DFT results

We ran PET-MAD-S 1.6 (machine-learned potential) on a Br atom occupying a Te lattice site (BrTe) (next to 3 K, 1 Sc and 2 Y) in K₂YScTe₄ (P2/m) (1 of 16 replaced) and found that its substitution energy is -0.60 eV.

When Sn₅PbO₈ (P2/m) is calculated with DFT (r2SCAN), the energy of formation is -1.33 eV per atom.

When Li2ScMnS4 (P2/m) is calculated with DFT (r2SCAN), the density of states within about 0.4 eV of the Fermi level is 0.202 states/eV per atom, the spin polarisation near the Fermi level is 99.58 % and the largest spin moment on one atom is 3.920 μB.

When a neutral Mg-on-Cd antisite (MgCd) (next to 4 Te) in Mg₂Cd₂SeTe₃ (C2) (pure-element reservoirs, 32-atom supercell) is calculated with DFT (PBEsol), the defect formation energy is -0.90 eV.

We ran DFT (PBEsol) on Ti₄CdCu (Cmmm) and found that its volume is 16.2 Å³ per atom.

When a neutral Sc-on-Zn antisite (ScZn) (6-fold site) in Sc₂Au₂Zn₃ (C2/m) (pure-element reservoirs, 28-atom supercell) is calculated with DFT (PBEsol), the defect formation energy is 0.04 eV.

We ran DFT (PBEsol) on the Ta₂VO₆(010) surface (C2/m) (3.7-Å-thick slab) and found that its largest spin moment on one atom is 1.746 μB.

When Mg₄CuO₅ (I4/mmm) is calculated with r2SCAN+D4, the calculated band gap is 0.00 eV.

We ran r2SCAN+SOC on an Ag atom occupying a Mg lattice site (AgMg) in Mg₂Sc₂Au₃Zn (P4̄m2) (1 of 8 replaced) (remark: doubtful: it includes the strain energy of another functional's geometry) and found that its substitution energy is 0.76 eV.

When a Be atom occupying an Al lattice site (BeAl) (next to 4 As) in Ga₂Al₄As₅Sb (R3) (1 of 16 replaced) is calculated with DFT (r2SCAN), the calculated widest gap near the Fermi level is 1.188 eV and the calculated gap between filled and empty levels is 0.000 eV.

We ran r2SCAN+SOC on Ba₈AuN₂ (C2/m) (remark: doubtful: it includes the strain energy of another functional's geometry) and found that its energy of formation is -0.45 eV per atom.

We ran DFT-LDA on Mg₂STe (I4̄2d) (remark: doubtful: it includes the strain energy of another functional's geometry) and found that its energy of formation is -1.15 eV per atom.

When a vanadium atom occupying a Ge lattice site in α-PbO2-type germanium dioxide (1 of 8 replaced) is calculated with DFT (PBEsol), the net spin moment of the cell is 1 μB and the largest spin moment on one atom is 0.802 μB.

We ran DFT (r2SCAN) on the V₅Se₂S₂(001) surface (C2/m) (12.9-Å-thick slab) and found that its calculated band gap is 0.00 eV.

We ran rSCAN on the LaTlSeTe(112̄0) surface (R3m) (11.2-Å-thick slab) and found that its electron affinity is 3.00 eV.

When the CaLa₂ZrO₆(010) surface (P2₁/c) (6.0-Å-thick slab) is calculated with DFT (PBEsol), the electron affinity is 1.92 eV.

We ran OFR2 on C substituting for O in ilmenite CdSnO3 (R-3) (1 in 24) (remark: doubtful: it includes the strain energy of another functional's geometry) and found that its substitution energy is 7.23 eV.

We ran DFT (r2SCAN) on a Si atom occupying a C lattice site (Si_C) in V₄In₂CN (P3̄m1) (1 of 4 replaced) and found that its density of states within about 0.4 eV of the Fermi level is 0.733 states/eV per atom.

We ran DFT (r2SCAN) on a neutral Cu vacancy (7-fold site) in ScCu9Al2 (C2/m) (36-atom cell, from the pure elements) (remark: doubtful: a label or description may not fit the structure that was computed) and found that its defect formation energy is 0.40 eV.

When Bi substituting for As (next to 4 Ga) in In2Ga2BAs5 (I-4m2) (1 in 25) is calculated with DFT (r2SCAN), the substitution energy is 1.36 eV.

When a neutral Fr vacancy in Fr2NaTlF6 (Fm-3m) (40-atom cell) is calculated with DFT-LDA (remark: doubtful: the cell's symmetry or starting geometry may have kept it from a lower structure), the largest spin moment on one atom is 0.035 μB.

When a neutral La vacancy (VLa) (12-fold site) in La₂Zn₂Al₃ (P2₁/m) (supercell size: 28 atoms) is calculated with DFT (r2SCAN), the density of states within about 0.4 eV of the Fermi level is 0.595 states/eV per atom.

When the (110) surface of L10 CoNi (P4/mmm) (10.3 Å film) is calculated with PBEsol+DMFT, the calculated band gap is 0.00 eV.

When Pb substituting for Sn in Li2Sn2Se3 (P-1) (1 in 10) is calculated with hybrid DFT (HSE06) (remark: doubtful: the cells may differ in a second way, such as a distortion that only some of them made, so their differences needn't come from the stated change), the calculated widest gap near the Fermi level is 0.818 eV and the calculated gap between filled and empty levels is 0.818 eV.

When Ta₅Nb₂Ni₆ (R3̄m) is calculated with PET-OMat-S (machine-learned potential), the shear modulus (Hill average) is 83.70 GPa, the Young's modulus (Hill average) is 220.0 GPa, the elastic constant C11 is 310.8 GPa, the elastic constant C12 is 142.2 GPa, the elastic constant C13 is 136.4 GPa and the elastic constant C33 is 323.8 GPa.

When VMo₂ (Cmcm) is calculated with DFT (r2SCAN), the density of states within about 0.4 eV of the Fermi level is 0.570 states/eV per atom.

When Fe5Al8 (I-43m) is calculated with PBEsol+DMFT, the largest lasting moment of a d shell in the paramagnet is 1.294 μB and the largest instantaneous moment of a d shell is 2.047 μB.

We ran DFT (r2SCAN) on a Br atom occupying a S lattice site (BrS) (4-fold site) in BaCo₂S₃ (Cmcm) (1 of 12 replaced) and found that its substitution energy is 0.70 eV.

We ran HSEsol on the (100) surface of LaCo2AsN (Cmcm) (5.6 Å film) and found that its calculated band gap is 0.00 eV. In experiments on bulk LaCo2AsN (Cmcm), the band gap is 0 eV (metallic, no gap).

When the SrAgCrTe₃(001) surface (P2₁/m) (9.4-Å-thick slab) is calculated with PBEsol+SOC, the net moment is 0.51 μB per atom.

We ran vdW-DF3-opt1 on the SrRuPF(100) surface (P4/nmm) (10.0-Å-thick slab) and found that its work function is 3.75 eV.

We ran DFT (PBEsol) on Ce3YRh4P4 (C2) and found that its energy of formation is -1.27 eV per atom.